DFT results

crystal & symmetry & system & theory & remark & top zone-centre optical mode [cm⁻¹] & experiment \\
\hline
Al5NP4 & R3m, No. 160 & - & GFN1-xTB (tight binding) & without LO-TO splitting & 516 & - \\
HfZrGe2O8 & Cm, No. 8 & external pressure of 20 GPa & PBEsol & without LO-TO splitting & 872 & - \\
Cs2OsO2Cl4 & C2/m, No. 12 & - & PBEsol & without LO-TO splitting & 925 & - \\
Ti2MoAu & P4/mmm & - & PET-OMAD-S (machine-learned potential) & without LO-TO splitting & 303 & - \\
Pd2B & Pnnm, No. 58 & biaxially strained by -2.4% in the (100) plane & PBEsol & without LO-TO splitting & 618 & - \\
ZrMoSi & Fmmm, No. 69 & - & PBEsol & without LO-TO splitting & 433 & - \\
Al3PAs2 & I-4m2, No. 119 & - & PET-OMat-S+D3(BJ) (machine-learned potential) & without LO-TO splitting & 433 & - \\
InAl3Sb4 & R3m, No. 160 & - & PBEsol & without LO-TO splitting & 320 & - \\
AlB4N5 & I-4, No. 82 & external pressure of 2 GPa & r2SCAN & without LO-TO splitting & 1055 & - \\
K2NiF4-type Ba2ZrO4 & - & external pressure of 6 GPa & PBEsol & without LO-TO splitting & 572 & - \\
digallium pentatelluride (Ga2Te5) & I4/m, No. 87 & uniaxial strain ε = -1.2% along [001] & PBEsol & without LO-TO splitting & 229 & - \\
Mg2Si2P3Sb & C2, No. 5 & - & r2SCAN & without LO-TO splitting & 468 & - \\
LaZn2GaAl & Imm2, No. 44 & - & PBEsol & without LO-TO splitting & 270 & - \\
delafossite CuInO2 & R-3m & - & LDA+U & without LO-TO splitting & 681 & highest zone-centre phonon 678 cm⁻¹ (3-layer polytype, powder, Raman) \\
wurtzite SiGe & P63mc, No. 186 & - & PBEsol & without LO-TO splitting & 405 & Si0.5Ge0.5 (diamond-type random alloy, Fd-3m): highest zone-centre phonon 490 cm⁻¹ (film, 300 K, Raman scattering) \\
LiBSe2 & I-42d, No. 122 & external pressure of 4.5 GPa & PBEsol & without LO-TO splitting & 651 & - \\